DFT results

Formula & Space group & Case & experimental value & Theory & Remark & Highest Γ-point phonon frequency [1/cm] \\
\hline
FeMnNi₆ & #123 & - & - & PET-OMat-S (machine-learned potential) & without LO-TO splitting & 286 \\
B₂MgO₆Ti & #148 & - & - & SevenNet-0 (machine-learned potential) & without LO-TO splitting & 1156 \\
S₂W & - & atomically thin sheet, uniaxial ΔL/L0 = +2% along the in-plane direction orthogonal to a shortest lattice vector & - & PBE & without LO-TO splitting & 424 \\
cubic InP & #216 & (001)-plane biaxial strain: +0.5% & unstrained InP (zinc blende, F-43m): highest zone-centre phonon = 302 cm⁻¹ (confocal micro-Raman) & PBEsol+D3(BJ) & without LO-TO splitting & 309 \\
γ-AlTi & - & at p = 9 GPa & - & PET-OMAD-S (machine-learned potential) & without LO-TO splitting & 354 \\
Br₂Mn & - & atomically thin sheet, +0.5% in-plane biaxial strain & - & MACE-MPA-0 (machine-learned potential) & without LO-TO splitting & 212 \\
orthorhombic CaCl₂ & #58 & - & - & PBEsol & without LO-TO splitting & 246 \\
ordered GaAs₀.₇₅P₀.₂₅ & #215 & lattice parameters set to In₄As₃P values & - & GFN1-xTB (tight binding) & without LO-TO splitting & 219 \\